{"formula": "MnPd2In", "sg": "Fm-3m", "case": "+3% biaxial strain in the (001) plane", "xc": "HISS", "theoretical energy gap [eV]": 0.00}
{"formula": "CeAg2N2", "sg": "P-3m1", "case": "-2.4% biaxial strain in the (0001) plane", "xc": "HSE06", "theoretical energy gap [eV]": 0.00}
{"formula": "HfRuRhIn", "sg": "P42/mmc", "xc": "PBEsol+DMFT", "theoretical energy gap [eV]": 0.00}
{"formula": "Ga4NAs2P", "sg": "R3m", "case": "at 2.5 GPa", "xc": "mBEEF", "theoretical energy gap [eV]": 0.00}
{"formula": "Pb2Sn2SSe3", "sg": "P3m1", "case": "at 3 GPa", "xc": "GW (G₀W₀@HSE06)", "theoretical energy gap [eV]": 0.91}
{"formula": "AlMn4Ti", "sg": "F-43m", "case": "-1.5% biaxial strain in the (111) plane", "xc": "PBEsol", "theoretical energy gap [eV]": 0.00}
{"formula": "Sr2BiI", "sg": "P4/mmm", "case": "on the lattice of Ca2BiI", "xc": "HSE06", "theoretical energy gap [eV]": 0.00}
{"formula": "IrLa2O5", "sg": "I4/m", "xc": "vdW-DF2", "theoretical energy gap [eV]": 0.00}
{"formula": "Zn4Au4Ge", "sg": "I4/mmm", "xc": "HSE12s", "theoretical energy gap [eV]": 0.00}
{"formula": "Co2Nb5", "sg": "I4/mmm", "xc": "HSE06", "theoretical energy gap [eV]": 0.00}
{"formula": "CdCa3O", "sg": "Pm-3m", "xc": "HSE06", "theoretical energy gap [eV]": 0.00}
{"formula": "C6H2Br2N2O", "sg": "P2_12_12_1", "xc": "HSE06+D3(BJ)", "theoretical energy gap [eV]": 2.78}
{"formula": "MoMnIrGe", "sg": "F-43m", "case": "+1% uniaxial strain along [001]", "xc": "LDA", "theoretical energy gap [eV]": 0.00}
{"formula": "C7H5As", "sg": "Pc", "xc": "B1WC", "theoretical energy gap [eV]": 3.43}
{"formula": "wurtzite ZnTe", "sg": "P6_3mc", "xc": "HSEsol", "theoretical energy gap [eV]": 2.06, "expt.": "ZnTe (P63mc): band gap 2.3 eV (nanostructure, micro-photoluminescence of single nanowires at room temperature)"}
{"formula": "Ba2MnSeO6", "sg": "P4/mmm", "xc": "HSE06", "remark": "not the ground state", "theoretical energy gap [eV]": 0.00}